Calculated properties

Calculations on C1b SnPtMn with r2SCAN meta-GGA yield a formation energy of -0.56 eV/atom. With vdW-DF-cx, we obtain for SnF4 (space group I4/mmm) a formation energy of -2.42 eV/atom. Measurements on it find a formation enthalpy of -1188 kJ/mol (298.15 K). Calculations on cubic GaZrPd2 (space group Fm-3m, cubic) with r²SCANh yield a formation energy of -0.81 eV/atom. With HSEsol, we obtain for β-AlK3F6 a formation energy of -3.33 eV/atom. As measured, AlK3F6 (I41/a) has a formation enthalpy of -795 kcal/mol, or -3.45 eV/atom (298 K). Calculations on Ruddlesden–Popper Ti2Sr3O7 with DFT (PBE) yield a formation energy of -3.09 eV/atom. Calculations on 1T-ZrS2 with revPBE+D3 yield a formation energy of -1.61 eV/atom. Measurements on it find a formation enthalpy of -577.39 kJ/mol (α, 298 K). Calculations on orthorhombic CuTm2BaO5 (space group Pnma, orthorhombic) with PBE0 yield a formation energy of -2.90 eV/atom. Calculations on cubic Rb2TeBr6 with optB86b-vdW yield a formation energy of -1.09 eV/atom. Calculations on B2 PdAl (space group Pm-3m) with rVV10 yield a formation energy of -0.82 eV/atom. When PdAl (phase not stated) is measured, the formation enthalpy is -180 kJ/mol. Calculations on cubic PrB6 (space group Pm-3m, cubic) with LAK yield a formation energy of -0.52 eV/atom. With vdW-DF3-opt2, we obtain for antiperovskite Fe4N a formation energy of -0.10 eV/atom. As measured, it has a formation enthalpy of -0.02212 eV/atom (298 K). With HSE06+D3, we obtain for hexagonal Ga3Sc5 (space group P63/mcm, hexagonal) a formation energy of -0.62 eV/atom. Experiment gives it a formation enthalpy of -475.2 kJ/mol (powder, 298 K, direct synthesis calorimetry). Calculations on epsilon-FeSi (space group P213) with r²SCAN-L yield a formation energy of -0.31 eV/atom. Experimentally, FeSi (P213) has a formation enthalpy of -19.2 kcal/mol (298 K, listed as formation energy). With r2SCAN meta-GGA, we obtain for AgIO3 (space group Pca21) a formation energy of -0.35 eV/atom. As measured, it has a formation enthalpy of -171 kJ/mol (at 298 K, from a thermochemical table). Calculations on cubic Na2Te (space group Fm-3m, cubic) with revPBE+D3 yield a formation energy of -0.92 eV/atom. As measured, Na2Te (Fm-3m) has a formation enthalpy of -84 kcal/mol (298 K). With LAK, we obtain for wurtzite ZnS (space group P63mc, hexagonal) a formation energy of -1.08 eV/atom. Experimentally, ZnS (F-43m) has a formation enthalpy of -205.98 kJ/mol, or -1.0674 eV/atom (298 K, more stable of two crystalline forms). With BLYP, we obtain for C15 Ir2Gd a formation energy of -0.89 eV/atom. Experiment gives it a formation enthalpy of -0.71 eV/atom (powder, direct synthesis calorimetry). Calculations on β-SnAg8Se6 with vdW-DF2 (remark: it relaxed far from the starting structure) yield a formation energy of -0.17 eV/atom. As measured, it has a formation enthalpy of -320.4 kJ/mol, or -0.2214 eV/atom (298 K, EMF). Calculations on cubic SnBaO3 (space group Pm-3m, cubic) with BEEF-vdW yield a formation energy of -2.22 eV/atom. With DFT (PBE), we obtain for AgBiP2S6 (space group P-1) (remark: it relaxed far from the starting structure) a formation energy of -0.27 eV/atom. Calculations on tetragonal In2ZnTe4 (space group I-4, tetragonal) with PBE0 yield a formation energy of -0.53 eV/atom. With optB86b-vdW, we obtain for antifluorite K2Se a formation energy of -1.15 eV/atom. In the lab, it shows a formation enthalpy of -394 kJ/mol (298 K, thermochemical tables). With revPBE, we obtain for Re2P (space group Pnma) a formation energy of -0.27 eV/atom. With r²SCAN0, we obtain for CeS (space group Fm-3m) a formation energy of -2.54 eV/atom. Experiment gives it a formation enthalpy of -468 kJ/mol (298 K, solution calorimetry).